r²SCAN run on rock-salt CdS in Fm-3m, uniaxially strained by +3% along [001] (remark: without LO-TO splitting) finished: highest Γ-point phonon frequency = 156 cm⁻¹; vs measured: CdS (F-43m): highest zone-centre phonon = 246 cm⁻¹ (film, 4.1 nm, 100 K, in situ resonant Raman)
PBEsol run on Tl2FBr in R-3m (remark: without LO-TO splitting) finished: highest Γ-point phonon frequency = 147 cm⁻¹
PET-MAD-S 1.6 (machine-learned potential) run on Ta2Nb7 in C2/m (remark: without LO-TO splitting) finished: highest Γ-point phonon frequency = 173 cm⁻¹
PBEsol run on GaAl5P6 in P-4m2, at p = 2 GPa (remark: without LO-TO splitting) finished: highest Γ-point phonon frequency = 489 cm⁻¹